{"compound": "Ti4AlSiC2", "space_group": "P-6m2", "method": "HSE06", "theoretical energy gap [eV]": 0.00}
{"compound": "orthorhombic RhV", "space_group": "Pmma, #51", "method": "HSEsol", "theoretical energy gap [eV]": 0.00}
{"compound": "monoclinic CdCu2GeSe4", "space_group": "C2, #5", "method": "HSE06", "theoretical energy gap [eV]": 0.91, "experiment": "CdCu2GeSe4 (stannite, I-42m): band gap = 1.29 eV (300 K, indirect)"}
{"compound": "V4WC4O", "space_group": "R-3m", "method": "PBEsol+DMFT", "theoretical energy gap [eV]": 0.00}
{"compound": "tetragonal AlAsHf2Ni2", "space_group": "I-42d, #122", "system": "uniaxially strained by +2% along [001]", "method": "HSE06", "theoretical energy gap [eV]": 0.70}
{"compound": "hcp Mg", "space_group": "P63/mmc, #194", "system": "biaxial ε_∥ = +1%, (0001) plane", "method": "TPSS", "theoretical energy gap [eV]": 0.00, "experiment": "unstrained Mg (hex, P63/mmc): band gap = 0 eV (a metal, no gap)"}
{"compound": "rhombohedral Al6InP7", "space_group": "R3m, #160", "system": "uniaxial strain ∥ [11-20]: +2%, transverse dimensions constant", "method": "PBEsol", "theoretical energy gap [eV]": 0.89}
{"compound": "cubic GeOPb3", "space_group": "Pm-3m, #221", "method": "r²SCAN", "theoretical energy gap [eV]": 0.00}
{"compound": "tetragonal Ba2CaRuSe6", "space_group": "I4/m, #87", "system": "biaxial ε_∥ = +2.4%, (001) plane", "method": "PBEsol", "theoretical energy gap [eV]": 0.00}
{"compound": "hexagonal Al2SeTe", "space_group": "P-6m2, #187", "method": "GW (G0W0@r2SCAN)", "theoretical energy gap [eV]": 2.10}
{"compound": "BrH phase III", "system": "biaxial ε_∥ = +1.2%, (001) plane", "method": "HSE06@PBE", "theoretical energy gap [eV]": 5.91}
{"compound": "Ni7Ge2Si2", "space_group": "P3m1", "method": "r²SCAN", "theoretical energy gap [eV]": 0.00}
{"compound": "NaMg2AlSeS3", "space_group": "Cm", "system": "-2% biaxial strain in the (010) plane", "method": "GLLB-SC", "theoretical energy gap [eV]": 5.92}
{"compound": "trigonal CdHg3Se8Zn4", "space_group": "P3m1, #156", "system": "+1.6% equibiaxial strain in (10-10), other strain components zero", "method": "BEEF-vdW", "theoretical energy gap [eV]": 0.00}
{"compound": "rhombohedral GaInN2", "space_group": "R3m, #160", "system": "+2.4% [11-20]/[1-100] shear strain", "method": "AM05", "theoretical energy gap [eV]": 0.18, "experiment": "In0.5Ga0.5N (alloy, wurtzite, P63mc): band gap = 1.75 eV (film, 295 K, optical absorption)"}
{"compound": "SrCaInN", "space_group": "Cmcm", "method": "HISS+SOC", "theoretical energy gap [eV]": 0.00}
{"compound": "Al3SiCP2N", "space_group": "Pm", "system": "Pm order with 62% unlike pairs", "method": "HSE06", "theoretical energy gap [eV]": 1.23}
{"compound": "tetragonal O2Sr", "space_group": "I4/mmm, #139", "system": "P = 12 GPa", "method": "HSE06", "theoretical energy gap [eV]": 4.51}
{"compound": "monoclinic GaIn3P3Sb", "space_group": "Cm, #8", "system": "uniaxial strain ∥ [010]: +3%, transverse dimensions constant", "method": "HSE06", "theoretical energy gap [eV]": 0.33}
{"compound": "orthorhombic MgO4Zn3", "space_group": "Pmc21, #26", "system": "+3% [010]/[001] shear strain", "method": "HSE06", "theoretical energy gap [eV]": 3.02, "experiment": "Mg0.25Zn0.75O (alloy, wurtzite, P63mc): band gap = 3.8 eV (film, 300 K, optical absorption)"}
{"compound": "orthorhombic GeNi4Si3Zr3", "space_group": "Imm2, #44", "system": "biaxial ε_∥ = -3%, (001) plane", "method": "AM05", "theoretical energy gap [eV]": 0.00}
{"compound": "tetragonal Se4Zr5", "space_group": "I4/m, #87", "method": "BEEF-vdW", "theoretical energy gap [eV]": 0.00}
{"compound": "monoclinic C10H6Tl2F4N4", "space_group": "C2/m, #12", "system": "P = 1 GPa", "method": "DD-r2SCANH", "theoretical energy gap [eV]": 3.98}
{"compound": "monoclinic O3Y2", "system": "biaxial ε_∥ = +1.5%, (010) plane", "method": "GW (G0W0@HSE06)", "theoretical energy gap [eV]": 6.14, "experiment": "unstrained O3Y2 (cubic, Ia-3): band gap = 5.6 eV"}